First-principles data

Compound & Symmetry & System & experiment & Method & Result \\
\hline
post-perovskite MgGeO$_3$ & - & - & MgGeO3 (Pbca): optical gap 5.68 eV (polycrystal, 295 K, diffuse reflectance) & vdW-DF2 & calculated direct gap E$_g$,dir 2.788 eV \\
PtTeF2 & P21/m & - & - & DSH & calculated direct gap E$_g$,dir 2.514 eV \\
InAlCl6 & C2 & +1% biaxial strain in the (001) plane, other dimensions held & - & vdW-DF-cx & calculated direct gap E$_g$,dir 3.517 eV \\
HSbS2 & C2/m & +1.6% biaxial strain in the (010) plane & - & DD-PBE0+SOC & calculated direct gap E$_g$,dir 2.231 eV \\
AlGa$_2$Sb$_3$ & C222$_1$, orthorhombic & - & - & DFT (LDA) & calculated direct gap E$_g$,dir 0.584 eV \\
Mg5SSe4 & I4/mmm & -0.75% biaxial strain in the (001) plane & - & DFT-HSE06 & calculated direct gap E$_g$,dir 3.083 eV \\
RbCsGe$_2$F$_6$ & Pm, monoclinic & - & - & GW (G0W0@r2SCAN) & calculated direct gap E$_g$,dir 6.424 eV \\
Cs3KLi2P2 & Pm & +2.25% shear strain between [001] and [010] & - & DFT-r2SCAN & calculated direct gap E$_g$,dir 1.429 eV \\
Rb$_2$AsOF$_5$ & I4mm, tetragonal & ε$_{biax}$ = -1% in the (110) plane & - & HISS & calculated direct gap E$_g$,dir 6.508 eV \\
TiZn$_2$O$_4$ & Fd$\bar{3}$m, cubic & - & optical gap 3.44 eV (cubic inverse spinel, direct Tauc plot, phase assigned within multiphase powder, diffuse reflectance Tauc plot) & RS-DDH & calculated direct gap E$_g$,dir 5.739 eV \\
In3AlS6 & Cm & - & - & HSE06+D3(BJ) & calculated direct gap E$_g$,dir 1.851 eV; directionally averaged hole effective mass (harmonic mean) 0.886 mₑ \\
TlCsO$_2$ & R$\bar{3}$m, rhombohedral & under biaxial strain of -2.25% in the (0001) plane, other dimensions fixed & - & DFT-PBEsol & calculated direct gap E$_g$,dir 1.457 eV \\
AlGaInP$_3$ & Pmm2, orthorhombic & lattice parameters set to InGaAlAs$_3$ values & - & TASK & calculated direct gap E$_g$,dir 2.091 eV \\
β-Ga2O3 & C2/m & -2% biaxial strain in the (001) plane & unstrained Ga2O3 (β, monoclinic, C2/m): smallest direct gap 4.76 eV & AM05 & calculated direct gap E$_g$,dir 2.629 eV \\
SnTi$_2$MgSrO$_8$ & Cm, monoclinic & - & - & SCAN0 & calculated direct gap E$_g$,dir 5.899 eV \\
Pb$_2$AgBr$_5$ & C2/c, monoclinic & - & - & DFT-HSE06 & calculated direct gap E$_g$,dir 3.093 eV \\
Sr$_2$STe & P4/mmm, tetragonal & lattice parameters set to Ba$_2$STe values & - & vdW-DF-C09 & calculated direct gap E$_g$,dir 2.444 eV \\
Si & C2/m, monoclinic & - & Si (Fd-3m): smallest direct gap 3.34 eV (at zone centre) & HISS & calculated direct gap E$_g$,dir 1.377 eV \\
ScCsS$_2$ & R$\bar{3}$m, rhombohedral & - & - & DFT (LDA) & calculated direct gap E$_g$,dir 2.182 eV \\
Ga2Se2S & Cm & -4.5% biaxial strain in the (100) plane & - & rVV10 & calculated direct gap E$_g$,dir 0.486 eV \\
beta-SrCN$_2$ & - & 4 GPa & - & DFT-HSE06 & calculated direct gap E$_g$,dir 5.548 eV \\
Ti$_2$CaO$_5$ & C2, monoclinic & - & - & DFT-HSE06 & calculated direct gap E$_g$,dir 4.430 eV \\
Pt$_2$TiZrSi$_2$ & P$\bar{4}$m2, tetragonal & - & - & DFT-HSE06 & calculated direct gap E$_g$,dir 1.814 eV \\
TiZrBa$_2$O$_6$ & Fm$\bar{3}$m, cubic & +0.75% strain applied along the [111] axis & - & r2SCAN0+SOC & calculated direct gap E$_g$,dir 4.893 eV \\